First-principles data

Nb2VCN2 (I4/mmm) / PET-OMat-S (machine-learned potential) / elastic modulus C44 89.51 GPa / ν_H 0.287 / isotropic aggregate V_P 7.777 km s⁻¹ / polycrystalline shear wave velocity 4.250 km s⁻¹ / elastic Debye temperature θ_D 641.5 K
Ba2SrSn3O9 (P-3m1) / MACE-MPA-0 (machine-learned potential) / elastic modulus C44 84.07 GPa / highest zone-center phonon frequency of the computed cell 710.2 cm⁻¹
AlGaSb2 (P3m1) / PET-OMAD-S (machine-learned potential) / elastic modulus C44 22.65 GPa / ν_H 0.271 / isotropic aggregate V_P 4.136 km s⁻¹ / polycrystalline shear wave velocity 2.319 km s⁻¹ / elastic Debye temperature θ_D 250.7 K
Sn3CSi20 (P3m1) / MACE-MPA-0 (machine-learned potential) / elastic modulus C44 33.23 GPa / highest zone-center phonon frequency of the computed cell 510.1 cm⁻¹ / ΔH_mix relative to SnSi5 (P3m1) and CSi5 (P3m1) -14.49 meV per atom
ordered Mg0.2Cd0.8Te (I-4m2) / MACE-MPA-0 (machine-learned potential) / elastic modulus C44 17.29 GPa
Sr2Pt3O8 (R-3m) / SevenNet-0 (machine-learned potential) / elastic modulus C44 34.40 GPa / highest zone-center phonon frequency of the computed cell 584.9 cm⁻¹ / ν_H 0.361 / isotropic aggregate V_P 4.732 km s⁻¹ / polycrystalline shear wave velocity 2.208 km s⁻¹ / elastic Debye temperature θ_D 302.2 K
TlGaTe2 (I4/mcm) / BLYP / elastic modulus C44 8.91 GPa / ν_H 0.293 / isotropic aggregate V_P 2.325 km s⁻¹ / polycrystalline shear wave velocity 1.258 km s⁻¹ / elastic Debye temperature θ_D 126.6 K; vs experimental value: Debye temperature 155 K (TlSe type)
ordered Sn0.5Ge0.5S0.5Se0.5 (R3m) / PET-OMat-S (machine-learned potential) / elastic modulus C44 27.35 GPa / ν_H 0.245 / isotropic aggregate V_P 3.488 km s⁻¹ / polycrystalline shear wave velocity 2.027 km s⁻¹ / elastic Debye temperature θ_D 229.8 K
TaNb2V2N5 (P3m1) / PET-MAD-S 1.6 (machine-learned potential) / elastic modulus C44 215.4 GPa / ν_H 0.178
ordered In0.5Ga0.5S0.5Se0.5 (R3m) / PET-OMAD-S+D3(BJ) (machine-learned potential) / elastic modulus C44 11.35 GPa / ν_H 0.278
MgZn4CdO6 (P3m1) / MACE-MPA-0 (machine-learned potential) / elastic modulus C44 27.35 GPa / highest zone-center phonon frequency of the computed cell 543.7 cm⁻¹ / ΔH_mix relative to MgZn5O6 (P3m1) and MgCd5O6 (P3m1) 15.97 meV per atom
Co2PdNi2 (I4mm) / EAM (force field) / elastic modulus C44 94.31 GPa / ν_H 0.338 / isotropic aggregate V_P 5.111 km s⁻¹ / polycrystalline shear wave velocity 2.527 km s⁻¹ / elastic Debye temperature θ_D 369.9 K
ordered In0.5Al0.5P0.5As0.5 (P3m1) / SevenNet-0 (machine-learned potential) / elastic modulus C44 24.06 GPa / ν_H 0.322 / isotropic aggregate V_P 4.924 km s⁻¹ / polycrystalline shear wave velocity 2.524 km s⁻¹ / elastic Debye temperature θ_D 288.6 K
MnFePtNi5 (P4/mmm) / MACE-MPA-0 (machine-learned potential) / elastic modulus C44 127.2 GPa
Mn2Fe3Co3 (R-3m) / MEAM (force field) / elastic modulus C44 58.95 GPa / highest zone-center phonon frequency of the computed cell 310.1 cm⁻¹ / ΔH_mix relative to MnFe3 (R-3m) and MnCo3 (R-3m) -56.49 meV per atom / ν_H 0.346 / isotropic aggregate V_P 5.932 km s⁻¹ / polycrystalline shear wave velocity 2.878 km s⁻¹
InAl3C3 (P-6m2) / MACE-MPA-0 (machine-learned potential) / elastic modulus C44 21.00 GPa / ν_H 0.355
Y2Pt2BiSb (R3m) / PBE (remark: doubtful) / elastic modulus C44 42.27 GPa / ν_H 0.301 / isotropic aggregate V_P 3.867 km s⁻¹ / polycrystalline shear wave velocity 2.063 km s⁻¹ / elastic Debye temperature θ_D 235.2 K
Sc3BiO6 (R3) / MACE-MPA-0 (machine-learned potential) / elastic modulus C44 64.21 GPa / ν_H 0.308 / isotropic aggregate V_P 6.437 km s⁻¹ / polycrystalline shear wave velocity 3.389 km s⁻¹ / elastic Debye temperature θ_D 478.5 K
Y4As2S3 (P-6m2) / PBEsol / elastic modulus C44 28.82 GPa / ν_H 0.300 / isotropic aggregate V_P 4.973 km s⁻¹ / polycrystalline shear wave velocity 2.656 km s⁻¹ / elastic Debye temperature θ_D 303.7 K
germanium(II) sulfide (R3m) / rVV10 / elastic modulus C44 32.30 GPa / ν_H 0.254 / isotropic aggregate V_P 4.304 km s⁻¹ / polycrystalline shear wave velocity 2.473 km s⁻¹ / elastic Debye temperature θ_D 292.4 K
Cd2HgSeTe2 (P3m1) / PET-MAD-S 1.6 (machine-learned potential) / elastic modulus C44 9.76 GPa / ν_H 0.367 / isotropic aggregate V_P 2.990 km s⁻¹ / polycrystalline shear wave velocity 1.370 km s⁻¹ / elastic Debye temperature θ_D 143.0 K
K5Sr2Bi3 (I4/mmm) / PET-OMat-S (machine-learned potential) / elastic modulus C44 8.73 GPa
ordered Hg0.5Zn0.5Se0.5S0.5 (R3m) / PBE (remark: doubtful) / elastic modulus C44 17.43 GPa / ν_H 0.351 / isotropic aggregate V_P 3.431 km s⁻¹ / polycrystalline shear wave velocity 1.644 km s⁻¹ / elastic Debye temperature θ_D 187.8 K
HfTiN2 (P-6m2) / PET-OMAD-S (machine-learned potential) / elastic modulus C44 120.5 GPa / ν_H 0.245 / isotropic aggregate V_P 6.577 km s⁻¹ / polycrystalline shear wave velocity 3.821 km s⁻¹ / elastic Debye temperature θ_D 579.3 K
ordered In0.5Ga0.5S (P63mc) / SevenNet-0+D3(BJ) (machine-learned potential) / elastic modulus C44 6.27 GPa
ScLaBiFeO6 (R3) / r²SCAN (remark: not the ground state) / elastic modulus C44 59.31 GPa / max. atomic spin moment m_s 3.855 Bohr magnetons / ΔH_mix relative to ScBi2FeO6 (R3) and ScLa2FeO6 (R3) 6.908 meV per atom / ν_H 0.282 / isotropic aggregate V_P 5.478 km s⁻¹ / polycrystalline shear wave velocity 3.016 km s⁻¹
Fe3Ni4 (R3m) / EAM (force field) / elastic modulus C44 47.43 GPa
Li2Pt3SN8 (R-3m) / PET-MAD-S 1.6 (machine-learned potential) / elastic modulus C44 59.93 GPa / highest zone-center phonon frequency of the computed cell 694.4 cm⁻¹
SrCaW2O8 (I-4) / SevenNet-l3i5 (machine-learned potential) / elastic modulus C44 22.90 GPa / ν_H 0.323 / isotropic aggregate V_P 4.096 km s⁻¹ / polycrystalline shear wave velocity 2.092 km s⁻¹ / elastic Debye temperature θ_D 286.3 K
Zn2BVAs4 (I-4) / PET-OMAD-S (machine-learned potential) (remark: doubtful: the cell is unstable against strain in DFT) / elastic modulus C44 15.50 GPa
tetragonal AISe / PET-OMAD-S (machine-learned potential) / elastic modulus C44 18.96 GPa / ν_H 0.377 / isotropic aggregate V_P 3.461 km s⁻¹ / polycrystalline shear wave velocity 1.536 km s⁻¹ / elastic Debye temperature θ_D 171.3 K; vs experimental value: longitudinal speed of sound 3.296 km/s (tetragonal chalcopyrite, ceramic, ultrasonic resonance interference), transverse speed of sound 1.51 km/s (by ultrasonic resonance interference, on a polycrystal), Debye temperature 138 K (chalcopyrite, single crystal)
HfTi2N3 (I4/mmm) / PET-MAD-S 1.6 (machine-learned potential) / elastic modulus C44 111.2 GPa / ν_H 0.245 / isotropic aggregate V_P 7.183 km s⁻¹ / polycrystalline shear wave velocity 4.173 km s⁻¹ / elastic Debye temperature θ_D 631.9 K